First-principles data

Within GGA-PBEsol, cubic lanthanum aluminum carbide (La$_3$AlC) in Pm$\bar{3}$m, #221 is found to have a cell volume per atom of 27 A^3/atom. Within GGA-PBEsol, trigonal thallium gallium aluminum nitride (TlGa$_3$Al$_2$N$_6$) in P3m1, #156 is found to have a cell volume per atom of 12 A^3/atom. tetragonal intermetallic TiRhAg$_2$ in I4/mmm, #139 (at 3 GPa) was studied in OFR2, where its cell volume per atom equals 15 A^3/atom. Within HSE06, monoclinic Al1 Ga1 O8 P2 in C2, #5 is found to have a cell volume per atom of 15 A^3/atom. Within SevenNet-0 (machine-learned potential), rhombohedral intermetallic Ca$_2$Pd$_3$Ga in R$\bar{3}$m, #166 is found to have a cell volume per atom of 19 A^3/atom. Within EAM (force field), tetragonal intermetallic Pt$_5$Au in P4/mmm, #123 (at 10 GPa) is found to have a cell volume per atom of 15 A^3/atom. ScZr2Al in I4/mmm was studied in rev-vdW-DF2, where its cell volume per atom equals 21 A^3/atom. monoclinic K1 Li2 O3 P1 S1 in Cm, #8 was studied in GGA-PBEsol, where its cell volume per atom equals 14 A^3/atom. As measured, PtGe (Pnma) has a volume of 16.08 Å³/atom (diffraction). Within GGA-PBEsol, rhombohedral platinum monogermanide in R$\bar{3}$m, #166 is found to have a cell volume per atom of 17 A^3/atom. Within rVV10, orthorhombic aluminum gallium oxide (AlGaO$_3$) in Cmc2$_1$, #36 is found to have a cell volume per atom of 10 A^3/atom. Within SevenNet-0 (machine-learned potential), cubic vanadium indium fluoride (VInF$_3$) in Pm$\bar{3}$m, #221 is found to have a cell volume per atom of 16 A^3/atom. TaNb3P4O4 in Cm was studied in GGA-PBEsol, where its cell volume per atom equals 18 A^3/atom. cubic intermetallic Mn$_2$CoSn in F$\bar{4}$3m, #216 (-2% biaxial strain in the (111) plane) was studied in r²SCAN, where its cell volume per atom equals 15 A^3/atom. tetragonal intermetallic TaAg$_2$Ga$_3$ in P4mm, #99 was studied in optB88-vdW, where its cell volume per atom equals 18 A^3/atom. Within GGA-PBEsol, Ge4SSeTe2 in R3m (remark: doubtful: it relaxed to a cell whose proportions differ from the given one's by over 8%) is found to have a cell volume per atom of 23 A^3/atom. orthorhombic intermetallic LaRhPdAu in Pmmm, #47 was studied in GGA-PBEsol, where its cell volume per atom equals 18 A^3/atom. monoclinic In2 Sb2 Se1 Te5 in Pm, #6 was studied in rVV10, where its cell volume per atom equals 32 A^3/atom. Within PET-OMat-S (machine-learned potential), cubic zirconium cobalt arsenide (ZrCoAs) in F$\bar{4}$3m, #216 (-2.4% biaxial strain in the (001) plane) is found to have a cell volume per atom of 16 A^3/atom. Within PET-OMAD-S (machine-learned potential), hexagonal tungsten gold tin carbide (W$_4$AuSnC$_2$) in P$\bar{6}$m2, #187 is found to have a cell volume per atom of 14 A^3/atom. Within MACE-MPA-0 (machine-learned potential), tetragonal scandium rhodium nickel boride (ScRh$_2$NiB) in P4/mmm, #123 (-1.5% biaxial strain in the (110) plane) is found to have a cell volume per atom of 13 A^3/atom. AgAl5 in C2/m was studied in GGA-PBEsol, where its cell volume per atom equals 16 A^3/atom. tetragonal ordered AlP$_{0.8}$As$_{0.2}$ in I$\bar{4}$m2, #119 was studied in GGA-PBEsol, where its cell volume per atom equals 21 A^3/atom. Within r²SCAN, tetragonal intermetallic TaRhNi$_2$ in I$\bar{4}$m2, #119 is found to have a cell volume per atom of 13 A^3/atom. 2H-YCuO2 in P63/mmc (-1% biaxial strain in the (0001) plane) was studied in TM, where its cell volume per atom equals 15 A^3/atom.